Calculated properties

Within MACE-MPA-0 (machine-learned potential), YScInN3 [Pmmm] is found to have a bulk modulus of 176 GPa. monoclinic CdHgZn₂Se₂S₂ [Pm] was studied in Stillinger-Weber (force field), where its bulk modulus equals 69 GPa. Within SevenNet-0 (machine-learned potential), monoclinic Ga₂AlP₂As [Cm] is found to have a bulk modulus of 75 GPa. Within PET-OMat-S (machine-learned potential), monoclinic PdNi₃Si₄ [P2₁/m] is found to have a bulk modulus of 157 GPa. rhombohedral CdTiPAs [R3m] was studied in DFT-PBEsol, where its bulk modulus equals 62 GPa. Within PBEsol+D3, NaH [Fm-3m] is found to have a bulk modulus of 23 GPa. In the lab, NaH (Fm-3m) shows a bulk modulus of 19.4 GPa (powder, high-pressure X-ray diffraction). Within PET-MAD-S 1.6 (machine-learned potential), orthorhombic ordered Ta₀.₅Nb₀.₅W₆ [Cmmm] is found to have a bulk modulus of 217 GPa. Within PET-OMat-S (machine-learned potential), TiPN3 [Amm2] is found to have a bulk modulus of 177 GPa. Within SevenNet-0 (machine-learned potential), cubic diamond (carbon) is found to have a bulk modulus of 392 GPa. In the lab, it shows a bulk modulus of 442 GPa (diamond, isothermal). Within DFT-PBEsol, cubic ordered MgTe₀.₇₅S₀.₂₅ [Pm-3m] is found to have a bulk modulus of 55 GPa. monoclinic W₂Mo₅ [C2/m] was studied in MACE-MPA-0 (machine-learned potential), where its bulk modulus equals 327 GPa. InGa5Al2P8 [I-4] was studied in GFN1-xTB (tight binding), where its bulk modulus equals 71 GPa. Within PET-MAD-S 1.6 (machine-learned potential), orthorhombic Au₂Ag₇InSn₂ [Amm2] is found to have a bulk modulus of 77 GPa. Within PET-MAD-S 1.6 (machine-learned potential), orthorhombic ordered ThSi₀.₅Ge₀.₅ [Pmc2₁] is found to have a bulk modulus of 93 GPa. Within SevenNet-0 (machine-learned potential), hexagonal TaCrN₂ [P-6] is found to have a bulk modulus of 184 GPa. monoclinic Bi₂Sb₄Se₆Te₃ [C2/m] was studied in PET-OMat-S+D3(BJ) (machine-learned potential), where its bulk modulus equals 36 GPa. Within PET-OMat-S (machine-learned potential), Ti2Ni2PtSi [P21/m] is found to have a bulk modulus of 170 GPa. Within PET-OMat-S (machine-learned potential), monoclinic Ir₄Ni₃PdGe₃Si₅ [Pm] is found to have a bulk modulus of 168 GPa. Within PET-OMat-S+D3(BJ) (machine-learned potential), rhombohedral Ga₄Al₃InN₈ [R-3m] is found to have a bulk modulus of 223 GPa. Ga6TeS2Se3 [P321] was studied in PET-OMAD-S+D3(BJ) (machine-learned potential), where its bulk modulus equals 36 GPa. Within MACE-MPA-0 (machine-learned potential), tetragonal Nb₅SbO₆ [I4/mmm] is found to have a bulk modulus of 175 GPa. Within DFT-PBEsol, monoclinic SnSi₅ [P2/m] is found to have a bulk modulus of 81 GPa. Within SevenNet-l3i5 (machine-learned potential), TaVH [Cm] is found to have a bulk modulus of 174 GPa. monoclinic Ag₃Al₄ [C2/m] was studied in EAM (force field) (remark: doubtful: it relaxed to a cell whose proportions differ from the given one's by over 8%), where its bulk modulus equals 104 GPa. tetragonal Fe₂Pt₃Pd₃ [P4mm] was studied in EAM (force field), where its bulk modulus equals 231 GPa. BaScO2F [P4/mmm] was studied in SevenNet-l3i5 (machine-learned potential), where its bulk modulus equals 114 GPa. cubic ordered Sc₀.₂₅In₀.₇₅N [Pm-3m] was studied in DFT-PBE, where its bulk modulus equals 154 GPa. Within MACE-MPA-0+D3(BJ) (machine-learned potential), tetragonal BaPbSr₂Ti₄O₁₂ [P4/mmm] is found to have a bulk modulus of 180 GPa. rhombohedral Li₃InGa [R3m] was studied in DFT-PBE, where its bulk modulus equals 35 GPa. cubic ordered AlAs₀.₇₅P₀.₂₅ [Pm-3m] was studied in DFT-PBEsol, where its bulk modulus equals 93 GPa. Within PET-OMat-S+D3(BJ) (machine-learned potential), rhombohedral ordered AlP₀.₆As₀.₄ [R3m] is found to have a bulk modulus of 82 GPa. monoclinic In₂Al₂SbPAs₂ [Pm] was studied in MACE-MPA-0 (machine-learned potential), where its bulk modulus equals 61 GPa.